Calculated properties

We ran DFT-r2SCAN on the B3 Co1 Nb2 W1 (112) surface (space group Cmcm, no. 63) and found that its E_surf is 3.53 J m-2.
When the Se4 Sn3 Sr1 (110) surface (space group Pm-3m, no. 221) is calculated with r2SCAN+rVV10, the E_surf is 0.46 J m-2.
We ran DFT-r2SCAN on Zn3N2 (zinc nitride) (space group R-3m, no. 166) and found that its volume is 11.9 Å³/atom.
We ran r2SCAN+rVV10 on the (001) facet of MnS2 (manganese disulfide) (space group P21/m, no. 11) and found that its E_surf is 0.17 J m-2.
We ran DFT-HSE06 on BeSi2O5 (space group P-1) and found that its calculated band-gap energy is 7.49 eV.
We ran HSE06+D3 on (C2H5ON)(As4O6) (space group P-1) and found that its calculated min. direct gap is 5.06 eV, its volumetric mass density is 2.98 g cm⁻³ and its formation energy ΔEcp relative to the most competing phases is 107 meV per atom.
When Co2 Zn3 (space group P4132, no. 213) is calculated with DFT-r2SCAN, the bulk modulus is 142 GPa.
When Al2TiS4 (space group P3m1) is calculated with r2SCAN+rVV10, the enthalpy of formation is -1.32 eV/atom.
We ran r2SCAN+rVV10 on Te4 W1 Zr1 (space group Cm, no. 8) and found that its enthalpy of formation is -0.51 eV/atom.
We ran r2SCAN+rVV10 on N3 V1 W1 (space group Pca21, no. 29) and found that its calculated min. direct gap is 0.43 eV.
When Al1 La2 N5 W1 (space group Cc, no. 9) is calculated with DFT-r2SCAN, the enthalpy of formation is -1.30 eV/atom.
We ran DFT-r2SCAN on the Al1 Mn2 Ti1 (111) surface (space group Fm-3m, no. 225) and found that its E_surf is 2.10 J m-2.
As measured, HfN (Fm-3m) has a volume of 11.53 Å³/atom (diffraction). When CsCl-type HfN (space group Pm-3m) is calculated with DFT-r2SCAN, the volume is 11.0 Å³/atom.
When B2 I12 Mg3 (space group P-3, no. 147) is calculated with DFT-r2SCAN, the enthalpy of formation is -0.70 eV/atom.
When NiV6Te6 (space group P-62m) is calculated with DFT-HSE06, the calculated band-gap energy is 1.00 eV.
We ran r2SCAN+U+rVV10 on O6 Sn2 V1 (space group Pnma, no. 62) and found that its calculated band-gap energy is 1.42 eV.
We ran r2SCAN+U on Mo2O3 (molybdenum(III) oxide) (space group Pbca, no. 61) and found that its calculated band-gap energy is 3.30 eV.
When Fe3 Si2 Y1 (space group P6/mmm, no. 191) is calculated with DFT-r2SCAN, the enthalpy of formation is -0.46 eV/atom.
When Co1 Ni2 P1 Zr1 (space group Cmce, no. 64) is calculated with r2SCAN+rVV10 (remark: the magnetic order is undecided), the net magnetization is 0.08 μ_B/atom.
We ran r2SCAN+U on Cu1 Ni2 O5 Pt1 (space group P21/m, no. 11) (remark: the magnetic order is undecided) and found that its largest local moment is 1.67 Bohr magnetons, its μ_0M_s is 0.12 T and its energy advantage of parallel spin alignment over the best alternative arrangement is -66 meV per magnetic atom.
When Ag1 La1 O5 Sb2 (space group P21/c, no. 14) is calculated with the learned potential PET-MAD, at its own relaxed structure and not DFT's, the MLIP-relaxed volume is 15.68 Å³/atom, the formation energy from a machine learning potential at its own optimized geometries is -1.913 eV/atom and the MLIP energy above competing phases (MLIP-relaxed structures) is 75 meV per atom.
We ran r2SCAN+U+rVV10 on NiMo2O7 (space group C2/c) (remark: the magnetic order is undecided) and found that its net magnetization is 0.20 μ_B/atom.
We ran r2SCAN+rVV10 on Cu2 Pd1 Sb2 (space group Pmn21, no. 31) and found that its volume is 18.7 Å³/atom.
When Si1 Ti2 Zn3 (space group Fmmm, no. 69) is calculated with DFT-PBEsol, the volumetric mass density is 6.08 g cm⁻³ and the electronic density of states at the Fermi level N(EF) is 0.56 per eV per atom.